DFT results

| formula | space group | system | functional | remark | result | measured |
|---|---|---|---|---|---|---|
| L12 Pd3Au | - | - | GGA-PBEsol | - | volume 15.1 Å³/atom | - |
| PtS | P42/mmc | at 6 GPa | HSEsol | - | calculated band gap 1.55 eV | PtS (P42/mmc) at ambient pressure: optical gap = 0.8 eV (300 K, direct) |
| Tl3TeI | C2/m, monoclinic | - | rVV10 | - | lowest optical phonon at the zone centre (negative if imaginary) 15.88 cm⁻¹ | - |
| YK2BiSeS3 | Pm, monoclinic | with the lattice vectors of YTl2BiSeS3 | HSE | - | calculated band gap 2.72 eV | - |
| alpha-lead dioxide | Pbcn, orthorhombic | uniaxial [100] strain of -1% | HSE | - | calculated band gap 0.35 eV | unstrained PbO2 (β, P42/mnm): optical gap = 1.7 eV |
| yttrium oxyselenide (Y2O2Se) | P-3m1, trigonal | (0001) plane strained biaxially by +3.6%, remaining dimensions unchanged | DD-RSH-CAM | - | calculated band gap 3.77 eV | - |
| GaAl2BP4 | Pmm2, orthorhombic | - | TASK | - | calculated smallest direct gap 1.666 eV | - |
| SiGe3S8 | I-42m, tetragonal | - | r2SCAN+D3(BJ) | - | mean electron mass 0.34 m_e | - |
| MgLaNi2P2 | P-3m1, trigonal | (11-20) plane strained biaxially by -1.5%, remaining dimensions unchanged | LAK | - | density of states within about 0.2 eV of the Fermi level 0.447 states/eV per atom | - |
| wurtzite cadmium sulphide | P63mc, hexagonal | +3% strain along the [0001] axis, no transverse cell relaxation | r²SCAN | - | mean distance to the nearest neighbour 2.570 Å; shortest distance from S to its first shell of neighbours 2.570 Å; longest distance from S to its first shell of neighbours 2.586 Å | - |
| LaMgNi2Ga2 | P-3m1, trigonal | at 6 gigapascals | AM05 | - | volume 16.6 Å³/atom | - |
| scandium(III) selenide (Sc2Se3) | Pnma, orthorhombic | - | SevenNet-0 (machine-learned potential) | without LO-TO splitting | top optical phonon 244 cm-1 | - |
| CaSnC4N4S4 | C2, monoclinic | with the lattice vectors of CaPbC4N4S4 | GGA-PBEsol | - | lowest optical phonon at the zone centre (negative if imaginary) 42.53 cm⁻¹ | - |
| LiAgCl2 | I-42d, tetragonal | - | SevenNet-l3i5+D3(BJ) (machine-learned potential) | without LO-TO splitting | top optical phonon 364 cm-1 | - |
| CdIn2PbAs4 | I-42m, tetragonal | - | PET-OMAD-S (machine-learned potential) | - | volume 28.9 Å³/atom | - |
| AlBN2 | Cm, monoclinic | at 3 gigapascals | HSE12 | - | calculated band gap 4.60 eV | - |
| Ta2NbRu | P4/mmm, tetragonal | - | r²SCAN | - | lattice constant a 4.557 Å; lattice constant c 3.205 Å; density 13.87 g/cm³; mean distance to the nearest neighbour 2.786 Å; mean distance from Ta to its 8 nearest neighbours 2.786 Å | - |
| thorium nitride fluoride (ThNF) | R-3m, rhombohedral | biaxially strained by +0.75% in the (0001) plane | r²SCAN | - | volume 15.8 Å³/atom | - |
| Sr2PtAuN | P4/mmm | - | r2SCAN+SOC | - | volume 22.2 Å³/atom | - |
| rock-salt gallium telluride | - | - | PET-MAD-S 1.6 (machine-learned potential) | - | volume 25.2 Å³/atom | GaTe (C2/m): volume = 29.94 Å³/atom (diffraction) |
| MgZrRu4 | F-43m, cubic | - | PET-OMat-S (machine-learned potential) | without LO-TO splitting | top optical phonon 306 cm-1 | - |
| Lu3GaC | Pm-3m | - | GGA-PBEsol | - | density 10.01 g/cm³; mean distance to the nearest neighbour 2.518 Å; lattice constant a 4.651 Å; mean distance from the Lu site to its 2 nearest neighbours 2.325 Å | - |
| RbK2TlBr4 | P2/m | - | GGA-PBEsol | - | volume 36.4 Å³/atom | - |
| Sr2AgSb | R-3m, rhombohedral | - | LAK | doubtful: the gap is so narrow that the bands may be inverted | mean electron mass 0.18 m_e | - |